Calculated properties

compound & symmetry & system & theory & remark & result & measured \\
\hline
HfZrSn₂Te₈ (hafnium zirconium tin telluride) & - & 2D sheet, isotropic in-plane strain of -1.5% & r²SCAN & - & average nearest-neighbor distance 2.892 Å; separation of the outermost nuclei along the surface normal 3.664 Å; shortest Hf nearest-neighbour distance 2.849 Å; longest center-to-vertex distance in the Hf coordination polyhedron 2.924 Å & - \\
CuPt-ordered InGaSb2 & R3m & - & GGA-PBE & doubtful & Debye temperature derived from elastic moduli 208.1 K & - \\
cubic hafnium oxide & Fm3̄m, No. 225 & - & r²SCAN & - & mass density 10.96 g/cm³; average nearest-neighbor distance 2.180 Å; lattice constant a 5.034 Å; average distance from the Hf site to its 8 nearest neighbors 2.180 Å & density = 10.3 g/cm³ (fluorite, high-temperature phase), a = 5.115 Å (diffraction) \\
Ga₃AlN₄ (gallium aluminum nitride) & Cm, No. 8 & biaxially strained by +2% in the (001) plane & PET-OMat-S (machine-learned potential) & - & average volume per atom 11.8 Å^3/atom & - \\